Calculated properties

According to r²SCAN, Ti2VZn (P4/mmm) has a L* value of 75, a CIE a* of 1, a b* value of -1 and a chroma (C*<sub>ab</sub>) of 2.

At the r2SCAN+rVV10 level, Ba<sub>4</sub>As<sub>2</sub>O (Cmce, #64) shows a slope of E<sub>g</sub> versus pressure of -46.0 meV/GPa, a calculated ∂E<sub>g</sub>/∂(ln V) of 1.96 eV, a calculated hydrostatic deformation potential of the lowest direct gap (dE/d ln V) of 1.96 eV and a K of 42.7 GPa.

According to r²SCAN, MgAlB4 (Immm) has an ε<sub>1</sub> at 633 nm of -2.7 and an imaginary part of the dielectric constant at a wavelength of 633 nm of 3.8.

At the r2SCAN+U level, ZnMnIn2F6 (Fm-3m) shows an average atomic basin volume of zinc from Bader analysis of 8.5 Å3, an average atomic basin volume of manganese from Bader analysis of 9.7 Å3, an average atomic basin volume of indium from Bader analysis of 23.8 Å3 and an average atomic basin volume of fluorine from Bader analysis of 13.3 Å3.

At the r2SCAN+rVV10 level, C<sub>6</sub>H<sub>2</sub>KN<sub>3</sub>O<sub>7</sub> (P2<sub>1</sub>/m, #11) shows a V/N of 11.1 Å3/atom. In the lab, C6H2KN3O7 (P21/m) shows a volume of 11.93 Å³/atom (295 K, diffraction).

At the r²SCAN level, Sc<sub>3</sub>Pd<sub>12</sub>Cu (P4/mmm, #123) shows a mean Bader charge on scandium atoms of 1.66 e, a mean Bader charge on palladium atoms of -0.44 e and a mean Bader charge on copper atoms of 0.30 e.

At the r²SCAN level, Ta<sub>4</sub>GeC<sub>2</sub>S (P-6m2, #187) shows a Ta–C nearest-neighbor distance of 2.20 Å, a Ta–S nearest-neighbor distance of 2.60 Å and a Ta–Ge nearest-neighbor distance of 2.70 Å.

At the r2SCAN+U level, Ba<sub>3</sub>FeSb<sub>2</sub>O<sub>6</sub> (C2/m, #12) shows a volume dependence of the magnetic moment, ∂ln m/∂ln V of 0.71 and a K of 76.7 GPa.

According to r²SCAN, Sc<sub>4</sub>AuSnN (Cmcm, #63) has a N(E<sub>F</sub>) with SOC of 0.53 per eV per atom.

At the r²SCAN level, CoRhSb<sub>6</sub> (C2/m, #12) shows an electric field gradient V<sub>zz</sub> at Co of -1.86 ×10²¹ V/m², an asymmetry parameter η of the Co EFG tensor of 0.46, a modulus of the cobalt nuclear quadrupole coupling e²Qq/h of 18.9 MHz, a Co NQR frequency ν<sub>NQR</sub> (highest line) of 3.96 MHz, an electric field gradient V<sub>zz</sub> at Rh of -2.49 ×10²¹ V/m² and an asymmetry parameter η of the Rh EFG tensor of 0.39.

According to r²SCAN, BaSr<sub>2</sub>IrO<sub>6</sub> (P2<sub>1</sub>/c, #14) has a mean Bader charge on barium atoms of 1.56 e, a mean Bader charge on strontium atoms of 1.62 e, a mean Bader charge on iridium atoms of 2.30 e and a mean Bader charge on oxygen atoms of -1.18 e.

At the r²SCAN level, Y<sub>3</sub>Mg<sub>3</sub>CuAu<sub>2</sub> (P-62m, #189) shows an enthalpy of formation of -0.57 eV/atom.

According to r2SCAN+U, CuNiRhF<sub>6</sub> (P4<sub>2</sub>nm, #102) has an occupation n_3d per Cu atom of 9.5, a normalized first moment of the occupied Cu 3d projected density of states about the VBM of -1.19 eV, an occupation n_3d per Ni atom of 8.2, a normalized first moment of the occupied Ni 3d projected density of states about the VBM of -4.83 eV, an occupation n_4d per Rh atom of 7.3 and a normalized first moment of the occupied Rh 4d projected density of states about the VBM of -2.87 eV.

At the r²SCAN level, Y3RhO6 (R-3) shows an electric field gradient V<sub>zz</sub> at Y of -5.97 ×10²¹ V/m² and an asymmetry parameter η of the Y EFG tensor of 0.66.

At the r2SCAN+U level, MnSnO<sub>3</sub> (R-3c, #167) shows an enthalpy of formation of -1.93 eV/atom.

According to r2SCAN+rVV10, Mo<sub>3</sub>Te<sub>2</sub>Se<sub>4</sub> (P3m1, #156) has an electron effective mass m<sub>n</sub>* (density of states) of 2.3 m₀, an effective conduction band density of states (300 K) of 8.5e+19 cm⁻³, a splitting between the lowest and second-lowest conduction bands of 0.01 eV, a m<sub>h</sub>* of 1.2 m₀, a valence band DOS mass of 3.2 m₀ and an effective DOS N<sub>v</sub> (T = 300 K) of 1.4e+20 cm⁻³.